Computed values

ordered Hf0.5Zr0.25Ti0.25O2 (No. 115) (m/n superlattice, m = 1, n = 1) was studied in PET-OMAD-S (machine-learned potential), where its volume equals 10.6 Å³/atom.

Within EAM (force field), CoNiTa4 (No. 129) (m/n superlattice, m = 2, n = 2) is found to have a volume of 16.8 Å³/atom.

Within PET-OMat-S (machine-learned potential), ordered Zr0.5Ti0.5Ge (No. 31) is found to have a volume of 17.7 Å³/atom.

Within DFT-PBEsol, ordered Hg0.5Zn0.5Se0.5Te0.25S0.25 (No. 156) (m/n superlattice, m = 2, n = 2) is found to have a volume of 25.9 Å³/atom.

4H-Ag (P63/mmc) was studied in PET-MAD-S 1.6 (machine-learned potential), where its volume equals 17.5 Å³/atom. Measurements on Ag (P63/mmc) find a volume of 18.04 Å³/atom (diffraction).

HfTiCN (No. 12) (m/n superlattice, m = 1, n = 1) was studied in WC, where its volume equals 10.9 Å³/atom.

Within SevenNet-0 (machine-learned potential), TaNb5C3N3 (No. 189) (m/n superlattice, m = 2, n = 2) is found to have a volume of 11.2 Å³/atom.

Within DFT-PBEsol, CoNiSi2Ge2 (No. 99) (m/n superlattice, m = 1, n = 1) is found to have a volume of 13.8 Å³/atom.

ScGaAl2O6 (No. 8) (m/n superlattice, m = 2, n = 2) was studied in DFT-PBEsol, where its volume equals 10.1 Å³/atom.

Within DFT-PBE, Fe2CuNi (No. 123) is found to have a volume of 11.6 Å³/atom.

Within PBE+D3, Al3AsSb2 (P3m1) is found to have a volume of 27.6 Å³/atom.

ordered Mg0.5Cd0.5SiAsP (No. 5) (m/n superlattice, m = 1, n = 1) was studied in DFT-r2SCAN, where its volume equals 22.3 Å³/atom.